Computed values

At the PBEsol level, RuCo2NiSi8 [Pmmm] shows a volume of 13.2 Å³ per atom.
Measurements on TiO2 (rutile, P42/mnm) find a mean surface energy of 2.2 J/m² (calorimetry). At the Buckingham (force field) level, a (100) slab of titania(B) (11.7 Å thin film) shows a surface energy of 1.20 J/m².
When BN (F-43m) is measured, the formation enthalpy is -266.9 kJ/mol (powder, 298.15 K, fluorine bomb calorimetry). According to MS2, BN [F-43m] (remark: doubtful: it includes the strain energy of another functional's geometry) has a formation energy of -1.32 eV per atom.
At the RPBE level, the (11-20) surface of CoCu [P-6m2] (12.3 Å film) shows a magnetic moment of 0.81 μB per atom.